First-principles data

We ran HSE06 on Sr2Sc3InO8 (Cm) (+0.75% biaxial strain in the (100) plane) and found that its softest optical mode frequency at q = 0 (negative if unstable) is 80.38 cm^-1.
We ran HSE06 on trirutile-type magnesium tantalate (under uniaxial strain of +1.6% in the [110] direction) and found that its softest optical mode frequency at q = 0 (negative if unstable) is -28.23 cm^-1.
When OSe₄Sr₅ (I4/mmm, no. 139) (pressurized to 1 GPa) is calculated with optB88-vdW, the theoretical smallest direct gap is 1.827 eV.
We ran PBEsol on cadmium indium selenide (CdIn₂Se₄) (I4/m, no. 87) and found that its theoretical bandgap is 0.8 eV. Experimentally, CdIn2Se4 (P-42m) has a band gap of 1.55 eV (photocurrent spectral response in a photoelectrochemical cell).
When CdHg2ZnTe4 (P-4m2) is calculated with r2SCAN+rVV10+SOC, the mean atomic volume is 33 Å³ per atom.
We ran BEEF-vdW on Sc₂Te (I4/mmm, no. 139) ((001) in-plane biaxial strain of -1.5%) and found that its electronic density of states near the Fermi level (within about 0.2 eV) is 0.928 states/eV per atom, its strain energy Es is 3.974 meV atom⁻¹ and its average in-plane stress (σxx + σyy)/2 (tensile > 0) is -1.914 GPa.
We ran HISS on GeSeSnTe (R3m, no. 160) (+3% biaxial strain parallel to (0001), zero out-of-plane strain) and found that its theoretical smallest direct gap is 1.001 eV.
When MgY3N (Pm-3m) is calculated with PBEsol (remark: doubtful: the average over energy may be far from the value at the Fermi level itself, and can even change the other way), the electronic density of states near the Fermi level (within about 0.2 eV) is 1.068 states/eV per atom.
We ran HSE06 on BaCu₂Te₂ (P3̄m1, no. 164) and found that its softest optical mode frequency at q = 0 (negative if unstable) is 37.45 cm^-1.
We ran r2SCAN on HfIr₄Ti₃Y₂ (C222, no. 21) and found that its mean atomic volume is 20 Å³ per atom.
When GeHgRb₂Se₄ (I4̄2m, no. 121) (-1.5% biaxial strain parallel to (100), zero out-of-plane strain) is calculated with PBEsol, the theoretical bandgap is 1.3 eV.
When ZrSi3CGe3 (R3m) is calculated with r2SCAN-L (remark: doubtful: it includes the strain energy of another functional's geometry), the formation energy is 0.0 eV/atom.
When Cl₆GeLi₂Pb (R3, no. 146) is calculated with PBEsol, the mean atomic volume is 23 Å³ per atom.
We ran r2SCAN on ScNbS4 (C2/m) and found that its formation energy is -1.4 eV/atom.
When Rb2MnGeS4 (I-42m) is calculated with r2SCAN+rVV10 (remark: doubtful), the orientationally averaged effective hole mass (harmonic average) is 5.436 m_0.
We ran PET-OMat-S (machine-learned potential) on Co₃Cr (Pm3̄m, no. 221) and found that its formation energy is 0.0 eV/atom.